Calculated properties

HfZrTiSe₆ in Cm by GAM (remark: doubtful: the gap is so narrow that the bands may be crossed or inverted) => calculated smallest valence-to-conduction band gap at the same k-point 0.164 eV
NOClF₄ in I4cm, under 2 GPa by r2SCAN50 => calculated smallest valence-to-conduction band gap at the same k-point 7.764 eV
pyrite-type SiN₂, -2.4% equibiaxial strain in (001) by r2SCAN => calculated smallest valence-to-conduction band gap at the same k-point 6.337 eV
ordered InSe₀.₅S₀.₅ in P6̄m2, -1% equibiaxial strain in (0001) by GW (G0W0 from PBE) => calculated smallest valence-to-conduction band gap at the same k-point 1.430 eV
Cd4HgZnTe6 in P3m1 by B3LYP (remark: doubtful: differences from other cells or methods may come from unequal k-meshes, smearings or other settings) => calculated smallest valence-to-conduction band gap at the same k-point 1.512 eV
BaCaBiF in P4/nmm by SOGGA => calculated smallest valence-to-conduction band gap at the same k-point 0.956 eV
Ge2SiN4 in I-42d, +2% uniaxial strain along [001], other dimensions held by r2SCAN => calculated smallest valence-to-conduction band gap at the same k-point 3.047 eV
ScGaNb₂O₈ in P1̄, +1.5% equibiaxial strain in (010) by r2SCAN0 => calculated smallest valence-to-conduction band gap at the same k-point 5.922 eV
tetrafluoromethane phase II, under 1.5 GPa by HSE06+D3 => calculated smallest valence-to-conduction band gap at the same k-point 12.24 eV
Rb₂CdGeTe₄ in I4̄2m by HSE06 => calculated smallest valence-to-conduction band gap at the same k-point 1.734 eV, orientationally averaged effective hole mass (harmonic average) 0.753 m_0
Rb3NbO4 in I-42m, +4.5% biaxial strain in the (100) plane, other dimensions held by evGW0@r2SCAN => calculated smallest valence-to-conduction band gap at the same k-point 5.124 eV
Pb₂YSbO₆ in Fm3̄m, lattice fixed to that of Ba₂YSbO₆ by GW (G0W0 from r2SCAN) => calculated smallest valence-to-conduction band gap at the same k-point 2.866 eV, median optical transition energy 6.302 eV
Li₂TeI₆ in R3̄ by HSE12s => calculated smallest valence-to-conduction band gap at the same k-point 2.662 eV, orientationally averaged effective hole mass (harmonic average) 1.472 m_0
NaBeAs in P63/mmc, +2% biaxial strain in the (10-10) plane by MVS => calculated smallest valence-to-conduction band gap at the same k-point 2.304 eV
BaAlBO₃F₂ in P6₃/m, under 8 GPa by r2SCAN => calculated smallest valence-to-conduction band gap at the same k-point 7.871 eV; vs experiment: BaAlBO3F2 (P-62c) at ambient pressure: optical gap 7.52 eV (UV absorption edge)
CS2 in Cmce, +3% biaxial strain in the (010) plane by DSH => calculated smallest valence-to-conduction band gap at the same k-point 6.138 eV